First-principles data

Crystal; Symmetry; System; Method; Remark; Atomic volume [Å^3/atom]; experiment
Tl2Ga2SSe3; P3m1; -; optB88-vdW; -; 28.5; -
ScInN2; P4/mmm, no. 123; ε_[100] = -1%, uniaxial; PBEsol; -; 11.9; -
SiC; Pmm2, no. 25; under biaxial strain of +3% in the (100) plane; SevenNet-0 (machine-learned potential); doubtful: it relaxed to a cell whose proportions differ from the given one's by over 8%; 11.0; unstrained SiC (R3m): volume 10.35 Å³/atom (diffraction)
L12 AuCu3; Pm-3m; at 16 GPa; r2SCAN; -; 12.1; AuCu3 (Pm-3m) at ambient pressure: volume 13.08 Å³/atom (diffraction)
Lu2YN3; Immm, no. 71; -; optB88-vdW; -; 13.8; -
γ-Nb4N3; I4/mmm, no. 139; -; PET-OMat-S (machine-learned potential); -; 12.2; -
SrTiO3; P4mm, no. 99; -; PBE; -; 12.3; SrTiO3 (Pm-3m): volume 11.91 Å³/atom (diffraction)
Pb3LaTa3O12; R3m, no. 160; ε_[0001] = -1%, uniaxial; PBEsol; -; 13.1; -
CdZnSe2; P3m1; -; PBEsol; -; 25.2; -
CsLiSO; P3m1, no. 156; -; SevenNet-0 (machine-learned potential); -; 26.7; -
monoclinic ZrO2; P2_1/c, no. 14; under biaxial strain of +1.5% in the (001) plane; PET-MAD-S 1.6 (machine-learned potential); -; 12.0; unstrained ZrO2 (P21/c): volume 11.74 Å³/atom (diffraction)
Pt2Ni2GeSi3; Pm, no. 6; -; PW91; -; 14.4; -
Ta8C5; R-3m, no. 166; -; SevenNet-l3i5 (machine-learned potential); -; 13.3; -
Na3BiCo2O6; C2/m; -; PBE+U; -; 12.0; -
alpha-Al2O3; -; -; optB88-vdW; -; 8.7; volume 8.49 Å³/atom (diffraction)
beta-SnSe; -; ε_[100] = -2%, uniaxial; LDA; -; 25.3; unstrained SnSe (Fm-3m): volume 27.27 Å³/atom (diffraction)
Cd2HgSeTe2; P3m1; -; SevenNet-0 (machine-learned potential); -; 34.5; -
RhCu; P-6m2, no. 187; -; PBE; -; 13.3; -
W6Cr7; R-3m, no. 166; under biaxial strain of +1.5% in the (0001) plane; PBE; -; 14.0; -
MgCd2ZnTe4; Cm, no. 8; -; LDA; -; 31.8; -
Bi7As3; Cm, no. 8; under biaxial strain of -1% in the (010) plane; PBE; -; 32.1; -
Al5P4As; Imm2, no. 44; -; r2SCAN; -; 21.0; -
Pt2Ir2GeSi3; Pm; -; MACE-MPA-0 (machine-learned potential); -; 15.2; -
hexagonal PtPb; -; -; SevenNet-0 (machine-learned potential); -; 23.1; volume 21.49 Å³/atom (diffraction)
cubic perovskite YAlO3; Pm-3m, no. 221; -; SevenNet-l3i5 (machine-learned potential); -; 10.3; YAlO3 (P63/mmc): volume 12.34 Å³/atom (diffraction)
Cu2CaSnSe4; I-42m, no. 121; -; MACE-MPA-0 (machine-learned potential); -; 26.4; -
SrB6; Pm-3m; -; r2SCAN; -; 10.5; -
Li3Ni3AgO8; R-3m; +1% biaxial strain in the (0001) plane; PBEsol; -; 9.4; -
8H-ZnS; -; ε_[0001] = +4.5%, uniaxial; r2SCAN; -; 20.1; unstrained ZnS (8-layer polytype, P63mc): volume 19.71 Å³/atom (diffraction)
Hf2TiS6; P-3m1, no. 164; -; vdW-DF-cx; -; 20.6; -
Sr2CaTi3O9; P4/mmm, no. 123; pressurized to 6 GPa; rigid-ion Morse (force field); -; 11.5; -
Hf2ZrTiN4; R3m, no. 160; ε_[11-20] = +1.5%, uniaxial; PBEsol; -; 11.1; -